Computed values

With GFN1-xTB (tight binding), we obtain for Ga2AlAs3 (Imm2) an average volume per atom of 23.2 A^3/atom.
Calculations on As1 In2 P1 (Pm) ((001) in-plane biaxial strain of -0.5%) with SevenNet-l3i5 (machine-learned potential) yield a strain energy per atom of 0.460 meV per atom and a direction-averaged in-plane stress σ_ip (positive for tension) of -0.533 GPa.
With DFT-LDA, we obtain for ZrO2 (Pca21) an average volume per atom of 11.0 A^3/atom. When it is measured, the volume is 11.28 Å³/atom (diffraction).
Calculations on InCrV2O8 (C2/m) (-3% biaxial strain in the (001) plane, other dimensions held) with DFT (PBEsol) yield a net magnetic moment μ of 0.25 μB/atom.
With DFT-LDA, we obtain for BiTeCl (P63mc) (-0.75% uniaxial strain along [0001]) a theoretical band gap E_g of 1.07 eV. Experiment gives unstrained BiTeCl (polar hexagonal layered, P63mc) a band gap of 0.7 eV (optical spectroscopy).
Calculations on Ba1 Cs2 S4 Zr1 (P-3m1) (under an applied pressure of 1 GPa) with PW91 yield a DOS near E_F (about ±0.2 eV) of 0.973 states/eV per atom.
With PET-OMAD-S (machine-learned potential), we obtain for Ca1 Ga1 Pt1 Zn1 (R3m) a C44 of 21.26 GPa, a ν_VRH of 0.319, a v_L (polycrystal) of 3.616 km/s, a shear sound speed (polycrystalline) of 1.865 km/s and a Debye temperature derived from elastic moduli of 228.4 K.
With DFT (r2SCAN), we obtain for Ga1 O3 Y1 (R-3c) (lattice fixed to that of YAlO3) an electron band mass of 0.63 mₑ.
With DFT (PBE), we obtain for Co3 La2 (Cmce) a net magnetic moment μ of 0.39 μB/atom.
Calculations on Al2 As2 Sc2 Ta1 V1 (Pm) (under an applied pressure of 1.5 GPa) with DFT (PBEsol) yield a DOS near E_F (about ±0.2 eV) of 0.355 states/eV per atom.
With HSE06@PBE, we obtain for famatinite Ga3AlAs4 (+2% uniaxial deformation along [100]) a theoretical smallest valence-to-conduction band gap at the same k-point of 1.368 eV. As measured, Ga0.75Al0.25As (alloy, F-43m) has a band gap of 1.81 eV (film, 300 K, direct, reflectivity).
With DFT (PBEsol), we obtain for N3 Nb1 Ta2 (Imm2) (+3.6% strain along the [001] axis, no transverse cell relaxation) a mean nearest-neighbor separation of 2.228 Å, a d_min(Nb–first shell) of 2.234 Å and a d_max from Nb to its first coordination shell of 2.282 Å.